First-principles data

crystal & space group & case & theory & remark & result & experiment \\
\hline
TiNiAl4 & I212121 & - & SevenNet-0 (machine-learned potential) & - & largest normal-mode wavenumber at the simulation cell's Brillouin-zone center 366.3 cm⁻¹; relative energy vs. F222 ordering -74.89 meV atom⁻¹ & - \\
gold silver copper antimonide Au$_{3}$Ag$_{4}$Cu$_{2}$Sb$_{3}$ & P3m1, no. 156 & - & r²SCAN & doubtful & D(E) averaged from about 0.4 eV below to about 0.4 eV above E$_{F}$ 0.295 states/eV per atom & - \\
MgPSe$_{3}$ & R$\bar{3}$, no. 148 & - & DD-r²SCANH & - & calculated minimum vertical band gap 3.336 eV & - \\
scandium silver vanadium telluride Sc$_{3}$Ag$_{3}$VTe$_{8}$ & R$\bar{3}$m, no. 166 & - & LDA & - & D(E) averaged from about 0.4 eV below to about 0.4 eV above E$_{F}$ 0.415 states/eV per atom; degree of spin polarisation around E$_{F}$ 48.34 %; maximum local spin moment 1.597 μB & - \\
CsIrF6 & R-3m & - & GGA-PBEsol & - & reflectance (589 nm) 9.661 %; real part of the complex refractive index at 589 nm 1.902; k at 589 nm 0.000; real part of the complex refractive index at 193 nm 2.317; k at 193 nm 0.393 & - \\
hexagonal chromium disilicide & - & - & GW (G0W0 from PBE) & - & calculated electronic band gap 0.50 eV & band gap = 0.3 eV (300 K) \\
hafnium zirconium titanium nitride HfZr$_{2}$TiN$_{4}$ & Fmmm, no. 69 & - & MACE-MPA-0 (machine-learned potential) & - & volume 11.5 Å^3/atom & - \\
3R-silver gallium oxide & - & +2.25% equibiaxial strain in (0001) & HSE & - & electron effective mass 0.35 m_0 & - \\
K$_{2}$Rb$_{2}$SeTe & Imma, no. 74 & - & BEEF-vdW & - & calculated electronic band gap 2.04 eV & - \\
Ti$_{3}$Cu$_{4}$ intermetallic & I4/mmm, no. 139 & [110] axis strained uniaxially by -0.75% & GGA-PBEsol & - & D(E) averaged from about 0.2 eV below to about 0.2 eV above E$_{F}$ 0.546 states/eV per atom; degree of spin polarisation around E$_{F}$ 3.14 %; maximum local spin moment 0.228 μB; ΔE vs. the undeformed cell 0.688 meV atom⁻¹; uniaxial stress σ (positive in tension) -1.701 GPa & unstrained Ti3Cu4 (I4/mmm): ordered moment = 0.17 μB (single crystal, for Ti, 5 K, single-crystal neutron diffraction) \\
Zr5Al2B3 & R-3m & on the lattice of Zr5Al2C3 & MS1 & - & calculated electronic band gap 0.00 eV & - \\
C$_{4}$NNa$_{4}$P$_{3}$ & Amm2, no. 38 & - & HSE & - & crystal density 1.539 g/cm3; avg. NN distance r$_{NN}$ 1.838 Å; a 4.143 Å; b 11.08 Å; c lattice constant 11.61 Å & - \\